The (010) surface of Zr4CN [Cmmm] (7.7 Å film) was studied in DFT-PBE, where its N(E) within ~0.2 eV of E_F equals 0.822 states/eV per atom.
The point defect V_Ti× (site 1 of 3) in Al₂Mo₃Ti₃C₄ [P3m1, trigonal] (cell size N_atoms = 48) was studied in DFT-PBE, where its N(E) within ~0.4 eV of E_F equals 0.466 states/eV per atom.
Si substituting for As (site 1 of 4) in Ga3PAs2 [P3m1] (1 in 12) was studied in DFT-PBE, where its calculated largest eigenvalue gap in the neighborhood of the Fermi level equals 0.237 eV and its calculated highest occupied to lowest unoccupied eigenvalue gap equals 0.000 eV.
Sn2GeCSi8 [Cm] was studied in PET-OMat-S (machine-learned potential), where its longitudinal wave speed c_L in a polycrystal equals 5.944 km s⁻¹, its transverse wave speed c_T in a polycrystalline solid equals 3.405 km s⁻¹ and its Debye temperature Θ_D from the average sound velocity equals 400.2 K.
Measurements on MnBaGe (P4/nmm) find an ordered moment of 3.7 μB (for Mn, by neutron diffraction). Within DFT (LDA), MnBaGe [P4/nmm, tetragonal] (remark: doubtful: this method may have relaxed the cell to another structure than the given one) is found to have a N(E) within ~0.2 eV of E_F of 0.881 states/eV per atom, a spin polarisation of the electronic states near the Fermi level of -29.19 % and a largest single-site spin moment (m_max) of 2.103 μ_B.
Within HSE06@PBE, a (010)-cut slab of ordered In₀.₅Al₀.₅N (~12 Å thick, indexed on the ordered crystal's axes, outermost In replaced by Y) is found to have a calculated E_g of 1.90 eV.
The (010) surface of TiHfN [Cmmm, orthorhombic] (7.5 Å thick) was studied in DFT-PBEsol, where its γ_surf equals 2.83 J/m^2.
The point defect Pt_Fe in Co₂Fe [P3̄m1, trigonal] (25% Pt-doped) was studied in DFT-PBE, where its N(E) within ~0.4 eV of E_F equals 1.069 states/eV per atom, its spin polarisation of the electronic states near the Fermi level equals -53.79 %, its net magnetic moment of the simulation cell (spin only) equals 20.99 μ_B and its largest single-site spin moment (m_max) equals 2.464 μ_B.
Within DFT (LDA), the point defect V_Bi× in GeBiTe₂ [R3̄m, rhombohedral] (cell size N_atoms = 28) (remark: doubtful) is found to have a N(E) within ~0.4 eV of E_F of 0.367 states/eV per atom.
Within rSCAN, a neutral Si vacancy (9-fold site) in HfReSi [P31m] (27-atom cell) is found to have a N(E) within ~0.4 eV of E_F of 0.407 states/eV per atom.
Within DFT-PBE, ordered Si₀.₅Sn₀.₂₅Ge₀.₂₅ [Cm, monoclinic] (remark: doubtful: it includes the strain energy of another functional's geometry) is found to have a heat of formation of 0.12 eV/atom.
Within DFT-PBEsol, the point defect V_Mo× in ordered W₀.₅Mo₀.₅O₃ [P4mm, tetragonal] (cell size N_atoms = 32) is found to have a net magnetic moment of the simulation cell (spin only) of 4 μ_B and a largest single-site spin moment (m_max) of 1.354 μ_B.